Q: What does revTPSS give for trigonal Ba1 Cu2 Ge1 S4 [P3121]?
A: The volume per atom is 21.6 Å³ per atom.
In experiments on Ba1 Cu2 Ge1 S4 (P31), the volume is 21.65 Å³/atom (diffraction).

Task: estimate the BEEF-vdW, with its ensemble's spread result for antifluorite dirubidium oxide.
Answer: formation energy from the elements -0.95 eV per atom
As measured, it has a formation enthalpy of -330.8 kJ/mol (298 K).

Task: estimate the DFT (PBEsol) result for B1 lanthanum phosphide.
Answer: formation energy from the elements -1.56 eV per atom
Experiment gives it a formation enthalpy of -72.2 kcal/mol (NaCl type).

Task: estimate the RPBE result for tetragonal Al1 Ge1 Nd1 [I41md].
Answer: unit-cell parameter a 4.313 angstrom and c 14.858 angstrom
Experiment gives it a = 4.236, c = 14.657 Å (LaPtSi-type tetragonal, 300 K, powder XRD).